Computed values

SrCa2Au (P4mm) by PET-OMat-S (machine-learned potential) => C44 13.23 GPa, polycrystalline Poisson's ratio ν (Hill average) 0.278, polycrystalline P-wave velocity 2.900 km s⁻¹, transverse acoustic velocity vT in polycrystalline form 1.607 km s⁻¹, θD^el 162.7 K
Ca4PSbO (I4mm) by PBEsol => lowest optical-branch frequency at the BZ center (negative for an imaginary mode) 93.95 cm-1
baddeleyite-type TaNO by CAM-B3LYP => computed min. direct gap 6.349 eV [lab value: smallest direct gap 2.67 eV (powder, optical)]
B4P2AsSb (Pmm2) by r2SCAN (remark: without LO-TO splitting) => highest-frequency Γ mode without LO–TO splitting 741 cm-1
Mg3Cd3Se2Te4 (P3m1) by MACE-MPA-0 (machine-learned potential) => E_form -0.78 eV/atom
gallium oxide (R3m), same cell size and shape as Al2O3 by DD-RSH-CAM => computed min. direct gap 6.627 eV [lab value: unstrained Ga2O3 (β, C2/m): smallest direct gap 4.9 eV (ARPES)]
Hf2Sb (I4/mmm) by r2SCAN => ρλ perpendicular to the c-axis 18.65 10⁻¹⁶ Ω m², ρ × λ parallel to the c axis 10.52 10⁻¹⁶ Ω m²
Ta4WMoPt2 (Amm2) by HSE12s+SOC => average DOS within approximately ±0.2 eV of the Fermi level 0.486 states/eV per atom
CsSrAlI6 (P312) by M05 => computed Eg 4.25 eV
La3Zn2 (Immm) by HSE06 => lowest optical-branch frequency at the BZ center (negative for an imaginary mode) 29.72 cm-1
GaAl6P4As3 (R3m), +2% biaxial strain in the (11-20) plane by PET-OMat-S (machine-learned potential) => V/N 22.6 Å³/atom
Hf2ScN (P6_3/mmc), uniaxial strain ∥ [11-20]: +2.4%, transverse dimensions constant by TASK => average DOS within approximately ±0.2 eV of the Fermi level 0.632 states/eV per atom
Mn2Fe3 (Fmmm), pressurized to 3 GPa by PET-OMat-S (machine-learned potential) (remark: without LO-TO splitting) => highest-frequency Γ mode without LO–TO splitting 308 cm-1
β-NbNO, +0.5% (010) biaxial strain by PET-OMat-S+D3(BJ) (machine-learned potential) => strain energy 0.639 meV/atom, average of the two in-plane principal stresses (tension taken as positive) 1.880 GPa
tungsten disulfide (P6_3/mmc), same cell size and shape as WSe2 by BEEF-vdW => computed min. direct gap 1.332 eV [lab value: WS2 (P63/mmc): smallest direct gap 1.97 eV (roughly, as the A exciton's energy, at an unstated temperature, by spectroscopic ellipsometry, on exfoliated multilayer flakes)]
Fr2PdH6 (Fm-3m), pressurized to 3 GPa by HSE06 => computed Eg 4.18 eV